orthorhombic RuTe₂, +2.4% uniaxial strain parallel to [100]
functional: HSE06@PBE
calculated bandgap: 0.76 eV
measured: unstrained RuTe2 (phase not stated): band gap 0.25 eV

MgSi2 [P-3m1]
functional: GGA-PBEsol
volumetric mass density: 2.340 g/cm^3
mean NN distance: 2.525 Å
lattice parameter a: 3.687 Å
c-axis length: 4.851 Å
mean distance between the magnesium site and the 6 closest atoms: 2.870 Å

zircon-type LuVO₄, +4.5% uniaxial strain parallel to [001]
functional: GGA-PBE
effective mass of electrons: 1.19 mₑ

NaCl-type HoBi, applied [110]–[001] shear of +4.5%
functional: GGA-PBEsol
total magnetic moment per atom: 1.84 μ_B/atom

rhombohedral CdHgSSe [R3m, no. 160]
functional: HSEsol
calculated minimum direct energy gap: 0.663 eV

SiC [P3m1]
functional: SevenNet-0 (machine-learned potential)
volume per atom: 10.7 A^3/atom
measured: SiC (24-layer polytype, R3m): volume 10.37 Å³/atom (diffraction)

ZrS2 [P42/nmc]
functional: PET-MAD-S 1.6 (machine-learned potential)
volume per atom: 21.1 A^3/atom

monoclinic W₃MoS₃Se₅ [Cm, no. 8], biaxially strained by -0.8% in the (100) plane
functional: PET-OMAD-S+D3(BJ) (machine-learned potential)
volume per atom: 17.7 A^3/atom

monoclinic Cu₂InGaO₄ [C2/m, no. 12], +1% uniaxial strain parallel to [001]
functional: GGA-PBEsol
effective mass of electrons: 0.46 mₑ

TiReS₃Se, free-standing 2D crystal
functional: rVV10
remark: doubtful
workfunction: 5.68 eV

tetragonal LiAgIn₂Se₄ [I4̄, no. 82]
functional: GGA-PBEsol
ΔEf: -0.60 eV per atom

CdSn₃O₄, free-standing 2D crystal
functional: HSE06@PBE
calculated bandgap: 2.61 eV

hexagonal ordered Si₀.₅Ge₀.₅ [P6₃/mmc, no. 194]
functional: PET-OMat-S (machine-learned potential)
polycrystalline shear modulus in the Voigt-Reuss-Hill approximation: 14.36 GPa
Hill-averaged Young's modulus: 39.83 GPa
energy relative to the Pmma phase: 371.4 meV per atom
Poisson's ratio from the Hill-averaged bulk and shear moduli: 0.387
polycrystalline longitudinal sound velocity: 4.144 km/s
polycrystalline transverse sound velocity: 1.778 km/s

SrCaTi2O6 [P4mm]
functional: MACE-MPA-0+D3(BJ) (machine-learned potential)
volume per atom: 11.8 A^3/atom

ordered GaSe₀.₅S₀.₅, free-standing 2D crystal
functional: r²SCAN
remark: doubtful
ionization potential: 6.19 eV

hexagonal ordered Co₂Ge₀.₅Si₀.₅ [P6̄m2, no. 187]
functional: GGA-PBEsol
ΔEf: -0.31 eV per atom